First-principles data

1. laitakarite (Bi4Se3) (R-3m), V substituting for Bi (3-fold site), 1 in 16: DFT (r2SCAN) (remark: doubtful: the moment doesn't fit the electron count, so bands are partly filled on this k-mesh) net spin moment of the cell 3.776 μB, largest spin moment on one atom 2.970 μB
2. orthorhombic ZrCa2O4 (#55): SCAN+rVV10 hole mass (harmonic mean over directions) 1.732 m_e
3. trigonal AlIn2PSb2 (#156), neutral Al(In) defect (site 4 of 4), 48-atom host supercell, chemical potentials taken from the elemental phases: PBEsol+D3(BJ) (remark: doubtful: it includes the strain energy of another functional's geometry) defect formation energy -0.2 eV
4. (101)-oriented tetragonal RhBaB surface (#129), d_slab = 10.8 Å: DFT (LDA) (remark: doubtful) density of states within about 0.2 eV of the Fermi level 0.742 states/eV per atom
5. FeCo2S4 (I41/amd), Cr substituting for Fe, 1 in 4: AM05 density of states within about 0.4 eV of the Fermi level 0.799 states/eV per atom
6. (010)-oriented monoclinic HfGeN2O surface (#9), d_slab = 6.2 Å: DFT (r2SCAN) (remark: doubtful: the cells may differ in a second way, such as a distortion that only some of them made, so their differences needn't come from the stated change) ionization potential 5.8 eV
7. B-vanadium(V) oxide (#15), N(O) defect (site 1 of 3), x_N = 10%: DFT-PBEsol net spin moment of the cell 1 μB, largest spin moment on one atom 0.582 μB
8. PtMn (P4/mmm): HISS (remark: doubtful: the run may have ended in a false, metastable or unconverged electronic or spin state) density of states within about 0.4 eV of the Fermi level 0.258 states/eV per atom, largest spin moment on one atom 4.363 μB [measured: ordered moment = 4.3 μB (for Mn, atomically ordered)]
9. monoclinic NbZr5B5 (#12): MACE-MPA-0 (machine-learned potential) energy of formation -0.4 eV per atom
10. CoFe3Ta2, thin film exposing the (10-10) face, about 12 Å thick, orientation given in the ordered crystal's axes, with ruthenium in place of the outermost iron: DFT (LDA) net moment 0.5 μB per atom
11. tetragonal Zr2Sr2Sb2OF2 (#139): DFT-PBEsol elastic constant C33 68.38 GPa, elastic constant C44 39.24 GPa, Poisson's ratio (Hill average) 0.309, longitudinal speed of sound in a polycrystal 4.335 km/s, transverse speed of sound in a polycrystal 2.278 km/s, elastic Debye temperature 275.4 K
12. AuAgIn, (001) film, about 9 Å thick, with Cu for the outermost Au: DFT (r2SCAN) (remark: doubtful) density of states within about 0.2 eV of the Fermi level 0.301 states/eV per atom
13. tetragonal In7Ir2Ca (#139): DFT (r2SCAN) density of states within about 0.2 eV of the Fermi level 0.518 states/eV per atom
14. (110)-oriented cubic PdPtZrMg surface (#216), d_slab = 11.4 Å: DFT-PBEsol work function 4.0 eV
15. orthorhombic GaSc2Te (#63): DFT (r2SCAN) lattice constant a 4.107 Å, lattice constant b 22.26 Å, lattice constant c 3.964 Å, density 5.265 g/cm³, mean distance to the nearest neighbour 2.800 Å, shortest distance between two atoms 2.619 Å
16. Fe4Pt2Pd2Ni (C2/m), (100) surface, 21.5 Å film: DFT (r2SCAN) calculated band gap 0.0 eV
17. orthorhombic ordered Cs0.5Na0.5C (#57), neutral V(C) defect (5-fold site), supercell of 32 atoms: hybrid DFT (HSE06) (remark: doubtful: differences from other cells or methods may come from unequal k-meshes, smearings or other settings) largest spin moment on one atom 1.423 μB
18. (110)-oriented B2 uranium antimonide surface, d_slab = 13.0 Å: DFT-PBEsol calculated band gap 0.0 eV [measured: bulk USb (NaCl type, Fm-3m): band gap = 0 eV (metallic, no gap)]
19. orthorhombic Ni5Fe (#65): DFT (r2SCAN) (remark: doubtful: it includes the strain energy of another functional's geometry) energy of formation -0.1 eV per atom
20. Ni8N (Fm-3m), (111) surface, 4.1 Å film: DFT (r2SCAN) density of states within about 0.2 eV of the Fermi level 1.164 states/eV per atom
21. rhombohedral Bi2ZnRb2Cs2 (#166): DFT (LDA) (remark: doubtful: the gap is so narrow that the bands may be inverted) mean electron mass 0.20 electron masses
22. (100)-oriented orthorhombic NiIr2La2 surface (#71), d_slab = 8.5 Å: r2SCAN+rVV10 work function 2.8 eV
23. trigonal GaIn7Se5S3 (#156), Al(In) defect (site 1 of 7), x_Al = 4.76%: r2SCAN+D3(BJ) lattice constant a 3.913 Å, lattice constant c 33.25 Å, mean distance from the doped site to its 4 nearest neighbours 2.405 Å, change in volume per atom -0.805 %
24. (010)-oriented monoclinic CuAgBa2 surface (#11), d_slab = 9.3 Å: MS-B86bl (remark: doubtful: it includes the strain energy of another functional's geometry) surface energy 0.4 J/m²
25. CdI2-type titanium ditelluride, two-dimensional structure, 2 monolayers: r2SCAN+rVV10 work function 5.0 eV [measured: TiTe2 (1T-CdI2 type, P-3m1): work function = 5.5 eV ((001) face, very-low-energy electron diffraction)]
26. NaBa3SrTa3O12 (R-3m): DFT (r2SCAN) volume 14 Å³ per atom
27. (10-10)-oriented hexagonal Al3AuY3Si2 surface (#189), d_slab = 17.9 Å: r2SCAN+SOC density of states within about 0.2 eV of the Fermi level 0.392 states/eV per atom
28. tetragonal VIn2FCl4 (#123): DFT (r2SCAN) net moment 0.2 μB per atom
29. Rb2MoBr5I (I4mm): PBEsol+DMFT largest lasting moment of a d shell in the paramagnet 1.922 μB, largest instantaneous moment of a d shell 2.364 μB
30. cubic Co8Ti3LiSi4 (#221): DFT (r2SCAN) (remark: doubtful: it includes the strain energy of another functional's geometry) energy of mixing from TiCo2Si and LiCo2Si in the Fm-3m structure 7.658 meV/atom
31. AlSr, thin film exposing the (11-20) face, approximately 9 Å thick: DFT (r2SCAN) calculated band gap 0.0 eV
32. orthorhombic CuSrO2: DFT-PBEsol density of states within about 0.2 eV of the Fermi level 0.170 states/eV per atom